PBEsol predicts that TaMoRh₈ (space group Cmmm) (+1% biaxial strain in the (001) plane) has an average volume per atom of 14 Å^3/atom.
PBEsol predicts that Sr₂AgHgBi₂ (space group P3m1) has an average volume per atom of 30 Å^3/atom.
PET-OMat-S (machine-learned potential) predicts that Cs₂CrClBr₅ (space group I4mm) (+1.2% biaxial strain in the (001) plane) has an average volume per atom of 36 Å^3/atom.
r2SCAN+D3(BJ) predicts that C₁₂H₈Br₂AuN₄ (space group P1̄) (at 2.5 GPa) has an average volume per atom of 11 Å^3/atom.
As measured, Ta3Sn (Pm-3n) at ambient pressure has a volume of 18.36 Å³/atom (diffraction). r2SCAN gives A15 Ta₃Sn (at 6 GPa) an average volume per atom of 18 Å^3/atom.
PET-MAD-S 1.6 (machine-learned potential) gives Hg₃ZnSe₄ (space group Amm2) (+1% biaxial strain in the (100) plane) an average volume per atom of 28 Å^3/atom.
HISS predicts that TiRu₄In (space group F4̄3m) has an average volume per atom of 15 Å^3/atom.
HSE06 gives LiNbFeSn (space group F4̄3m) (+0.5% biaxial strain in the (001) plane) an average volume per atom of 14 Å^3/atom.
WC predicts that Hf₃TiFe₄ (space group P4/mmm) has an average volume per atom of 14 Å^3/atom.
r2SCAN gives Sc2BiSb (space group P3m1) (P3m1 order with 25% unlike pairs) an average volume per atom of 27 Å^3/atom.
PBEsol predicts that CoAg₂Al₂ (space group Imm2) has an average volume per atom of 15 Å^3/atom.
Experimentally, BaAl4Se7 (Pc) has a volume of 25.32 Å³/atom (93 K, diffraction). r2SCAN gives BaAl₄Se₇ (space group C2/c) an average volume per atom of 29 Å^3/atom.